| compound | symmetry | case | method | result | observed |
|---|---|---|---|---|---|
| Sc2IrCu | P4/mmm | neutral Sc-on-Ir antisite, 32-atom cell | optB88-vdW | density of states within about 0.4 eV of the Fermi level 0.757 states/eV per atom | - |
| Ni₄Cu₃Al₇ | Amm2, no. 38 | - | HISS | density of states within about 0.4 eV of the Fermi level 0.183 states/eV per atom | - |
| eta-carbide-type Ti₄Cu₂O | - | Mo_{Ti} (16-fold site), 1 out of 16 | PBEsol | density of states within about 0.4 eV of the Fermi level 0.842 states/eV per atom; net spin moment of the cell 0.000 μB; largest spin moment on one atom 0.000 μB | - |
| VRu4Ge3 | I4/mmm | - | r2SCAN+D3(BJ)-ATM | density of states within about 0.2 eV of the Fermi level 0.300 states/eV per atom; largest spin moment on one atom 1.008 μB | - |
| MgHfIr₂ | Fm-3m, no. 225 | - | r2SCAN | energy of formation -0.96 eV per atom | - |
| LaCoIn₅ | P4/mmm, no. 123 | - | r2SCAN | lattice constant a 4.635 Å; lattice constant c 7.633 Å | a = 4.639, c = 7.615 Å |
| Be₂GeSiAs₂P₂ | P1, no. 1 | - | PBEsol | longitudinal speed of sound in a polycrystal 6.642 km/s; transverse speed of sound in a polycrystal 4.005 km/s; elastic Debye temperature 502.3 K | - |
| YPd2Zn4 | P42/mnm | (100) surface, 3.7 Å film | HSE06 | work function 3.71 eV | - |